Simulation summary

Task: estimate the r2SCAN+rVV10 result for KAl3(SO4)2(OH)6 [R-3m].
Answer: isotropic shear modulus 57.0 GPa, isotropic Young's modulus 135 GPa, isotropic Poisson's ratio 0.186, elastic constant C11 203 GPa, elastic constant C12 54.1 GPa and elastic constant C13 31.2 GPa

Task: estimate the revTPSS result for CsCl-type AuEr.
Answer: energy of formation -0.83 eV/atom

Task: estimate the r2SCAN+rVV10 result for α-CuInSe2.
Answer: energy of formation -0.54 eV/atom
As measured, it has a formation enthalpy of -200 kJ/mol.

Task: estimate the optB88-vdW result for MoPt2-type VPt2 [Immm].
Answer: net moment 0.00 μB/atom

Task: estimate the BLYP result for rock-salt AgBr.
Answer: energy of formation -0.38 eV/atom
As measured, it has a formation enthalpy of -100.6 kJ/mol (rock-salt, 298 K).

Task: estimate the HSE06, changed by as much as spin-orbit coupling changes the semilocal one result for bismuthinite (Bi2S3) [Pnma] (on the r2SCAN+rVV10 structure).
Answer: calculated band gap 1.49 eV
Measurements on it find a band gap of 1.3 eV (orthorhombic).

Task: estimate the revPBE+D3 result for Al2FeO4 [Fd-3m, No. 227] (remark: D3 may have made this false).
Answer: bulk modulus 193 GPa
Experimentally, it has a bulk modulus of 210.3 GPa (hercinite, adiabatic).

Q: What does vdW-DF3-opt2 give for B1 NY?
A: The lattice constant a is 4.878 Å.
As measured, it has a = 4.877 Å (NaCl type, 296 K).

Q: What does AM05 give for CeCoIn5 [P4/mmm]?
A: The lattice constant a is 4.551 Å and the lattice constant c is 7.414 Å.
Measurements on CeCoIn5 (P4/mmm) find a = 4.62, c = 7.56 Å (powder X-ray diffraction).

Task: estimate the rev-vdW-DF2 result for ScAlO3 perovskite [Pnma].
Answer: volume 9.4 Å³/atom
Experimentally, ScAlO3 (Pnma) has a volume of 9.30 Å³/atom (diffraction).

Q: What does rVV10 give for rock-salt CaO [Fm-3m]?
A: The energy of formation is -3.22 eV/atom.
When CaO (Fm-3m) is measured, the formation enthalpy is -635.1 kJ/mol (cubic, 298 K).

Task: estimate the r2SCAN+DMFT at 600 K, paramagnetic result for ClCrO [Pmmn, No. 59] (structure optimized with r2SCAN+rVV10+U).
Answer: calculated band gap 2.60 eV
In the lab, it shows a band gap of 3.2 eV.